{"compound": "Au2 Bi1 Cs4 P1", "space_group": "Amm2", "system": "on the lattice of Cs4Ag2PBi", "method": "LDA", "theoretical direct gap Eg,dir [eV]": 0.914}
{"compound": "CuAu-ordered CuInS2", "space_group": "P-4m2", "method": "GW (G0W0 from HSE06)", "theoretical direct gap Eg,dir [eV]": 1.003, "median ħω of optical transitions [eV]": 5.620, "lab value": "CuInS2 (tetragonal, I-42d): band gap = 1.5 eV (direct)"}
{"compound": "Cu1 Nb1 O3", "space_group": "R-3", "method": "HSE06", "theoretical direct gap Eg,dir [eV]": 2.379, "median ħω of optical transitions [eV]": 4.056, "lab value": "Cu1 Nb1 O3 (C2/m): smallest direct gap = 2.09 eV (powder, diffuse reflectance)"}
{"compound": "Cd3 Hg1 S3 Te1", "space_group": "R3m", "method": "HSE06", "theoretical direct gap Eg,dir [eV]": 0.220}
{"compound": "Br1 Cs1 F6", "space_group": "R-3m", "system": "on the lattice of CsClF6", "method": "HSE06", "theoretical direct gap Eg,dir [eV]": 5.347, "median ħω of optical transitions [eV]": 9.528}
{"compound": "C10H8N2O2S", "space_group": "P-1", "method": "HSE06+D3(BJ)", "theoretical direct gap Eg,dir [eV]": 3.644, "reciprocal of the direction-averaged inverse hole effective mass [m_0]": 2.153}
{"compound": "Ag1 F1 Pb1 Se1", "space_group": "P4/nmm", "method": "LC-ωPBE", "theoretical direct gap Eg,dir [eV]": 6.851}
{"compound": "kesterite Cu2ZnSnSe4", "system": "+0.75% biaxial strain in the (110) plane", "method": "HSE06", "theoretical direct gap Eg,dir [eV]": 0.763, "lab value": "unstrained Cu2ZnSnSe4 (kesterite, I-4): band gap = 1.05 eV (300 K, direct)"}
{"compound": "Bi1 F5 N2", "space_group": "Immm", "system": "-1.5% biaxial strain in the (100) plane", "method": "OFR2", "theoretical direct gap Eg,dir [eV]": 2.786}
{"compound": "cubic CaSiO3 perovskite", "space_group": "Pm-3m", "system": "at 6 GPa", "method": "DD-r2SCANH", "theoretical direct gap Eg,dir [eV]": 8.847}
{"compound": "As2 In3 K1 Se2", "space_group": "P-4m2", "method": "PBE0", "theoretical direct gap Eg,dir [eV]": 1.760}
{"compound": "high quartz (SiO2)", "method": "evGW0@r2SCAN", "theoretical direct gap Eg,dir [eV]": 9.411, "lab value": "SiO2 (P42/mnm): optical gap = 8.75 eV (single crystal, 290 K, optical absorption threshold)"}
{"compound": "In2 Pt4 Sb2 Ti3 Zr1", "space_group": "C2", "method": "r2SCAN0", "theoretical direct gap Eg,dir [eV]": 2.059}
{"compound": "Mg4SSe2Te", "space_group": "C222", "system": "+0.8% uniaxial strain along [001]", "method": "HSE06", "theoretical direct gap Eg,dir [eV]": 3.276}
{"compound": "C18H16N2O4", "space_group": "P-1", "method": "r2SCAN+D3(BJ)", "theoretical direct gap Eg,dir [eV]": 2.839}
{"compound": "WO3", "space_group": "P6322", "method": "r2SCAN50", "theoretical direct gap Eg,dir [eV]": 5.457, "median ħω of optical transitions [eV]": 8.663, "lab value": "WO3 (P21/c): smallest direct gap = 3.5 eV (direct optical gap, photoelectrochemical)"}
{"compound": "La1 P1 S1", "space_group": "Pnma", "system": "-1.5% uniaxial strain along [100]", "method": "HSE06", "theoretical direct gap Eg,dir [eV]": 1.311, "E(ε) − E(0) [meV atom⁻¹]": 2.328, "σ_uniaxial (tensile > 0) [GPa]": -2.119}
{"compound": "SnO2", "space_group": "P1", "method": "HSE03", "theoretical direct gap Eg,dir [eV]": 3.754, "lab value": "SnO2 (P42/mnm): band gap = 3.6 eV (300 K, optical)"}
{"compound": "In2GaAlP4", "space_group": "R3m", "system": "-1.6% biaxial strain in the (0001) plane", "method": "PBEsol", "theoretical direct gap Eg,dir [eV]": 0.906}
{"compound": "Be2 S1 Se1", "space_group": "I-42d", "system": "-1% biaxial strain in the (100) plane", "method": "DD-RSH-CAM", "theoretical direct gap Eg,dir [eV]": 4.009}
{"compound": "Ag2 O6 Sn1 W1", "space_group": "R3", "method": "M06-HF", "theoretical direct gap Eg,dir [eV]": 10.03}
{"compound": "Al4 Ga2 Lu1 P7", "space_group": "Imm2", "system": "at 2 GPa", "method": "PBEsol", "theoretical direct gap Eg,dir [eV]": 1.120}
{"compound": "Ag1 Li1 O4 S1", "space_group": "I-4", "method": "B1WC", "theoretical direct gap Eg,dir [eV]": 5.041}
{"compound": "Ge1 Li1 Lu1 Ni1", "space_group": "F-43m", "method": "LAK", "theoretical direct gap Eg,dir [eV]": 1.051}